Calculated properties

Task: estimate the r²SCAN result for La2O2Te (I4/mmm).
Answer: unit-cell parameter c 13.150 Å
In experiments on it, a = 4.123, c = 13.096 Å (diffraction).

Q: What does HSE06 give for tetragonal Ru-In compound RuIn₃ (P4₂/mnm, #136)?
A: The volume is 22.3 Å3/atom.

Task: estimate the HSE06 result for BaMn2As2 (I4/mmm).
Answer: unit-cell parameter a 4.219 Å and unit-cell parameter c 13.568 Å
As measured, it has a = 4.169, c = 13.473 Å (tetragonal ThCr2Si2-type, single crystal, 293 K, single-crystal x-ray diffraction).

Q: What does LAK give for chalcopyrite copper gallium telluride?
A: The unit-cell parameter a is 6.157 Å and the unit-cell parameter c is 12.260 Å.
In the lab, it shows a = 6.013, c = 11.92 Å (chalcopyrite).

Q: What does r²SCAN give for fluorite-type lanthanum dihydride (Fm-3m, #225)?
A: The volume is 15.2 Å3/atom.
As measured, LaH2 (Fm-3m) has a volume of 15.00 Å³/atom (diffraction).

Q: What does PBE give for cubic cerium ruthenium phosphide (CeRu₄P₁₂) (Im-3, #204)?
A: The volume is 15.6 Å3/atom.

Q: What does DD-r2SCANH with spin-orbit coupling give for spinel CdIn2O4 (Fd-3m) (on the r2SCAN structure)?
A: The computed smallest valence-to-conduction band separation at the same k-point is 3.47 eV.

Q: What does LAK give for monoclinic lead sesquioxide (Pb₂O₃) (P2₁/c, #14)?
A: The volume is 16.4 Å3/atom.
Experimentally, it has a volume of 15.28 Å³/atom (diffraction).

Q: What does G₀W₀@HSE06 give for monoclinic manganese phosphorus trisulfide (MnPS₃) (C2/m, #12) (on the r2SCAN+rVV10 structure)?
A: The computed smallest valence-to-conduction band separation at the same k-point is 3.80 eV.
In the lab, it shows a band gap of 3.0 eV.

Q: What does PBE give for TiMn2 (P63/mmc)?
A: The formation enthalpy is -0.27 eV per atom.
Experiment gives it a formation enthalpy of -86.75 kJ/mol, or -0.2997 eV/atom (298 K, drop calorimetry).

Q: What does B3LYP give for LuN (Fm-3m)?
A: The formation enthalpy is -1.91 eV per atom.
Measurements on LuN (Fm-3m) find a formation enthalpy of -72.2 kcal/mol (NaCl type).

Q: What does HSE06 give for theta-Fe₄Al₁₃ (C2/m, #12)?
A: The formation enthalpy is -0.11 eV per atom.

Task: estimate the PBE result for cubic yttrium nickel antimonide (YNiSb) (F-43m, #216).
Answer: unit-cell parameter a 6.363 Å
As measured, YNiSb (F-43m) has a = 6.312 Å (diffraction).

Task: estimate the HSE06 result for delafossite palladium cobaltate (R-3m, #166).
Answer: unit-cell parameter a 2.829 Å and unit-cell parameter c 17.608 Å
Experimentally, it has a = 2.83, c = 17.743 Å (delafossite).

Q: What does r²SCAN give for tetragonal cesium palladium selenide (Cs₂PdSe₈) (I4₁/acd, #142)?
A: The formation enthalpy is -0.59 eV per atom.

Task: estimate the PBE+D3 result for monoclinic lanthanum oxysulfate (La₂O₂(SO₄)) (C2/c, #15).
Answer: unit-cell parameter a 14.376 Å, length of lattice vector b 4.288 Å, unit-cell parameter c 8.388 Å and angle β between lattice vectors a and c 107.10 degrees
In experiments on La2O2(SO4) (C2/c), a = 14.349, b = 4.285, c = 8.386 Å (powder, neutron and X-ray diffraction, on the paper's own axes).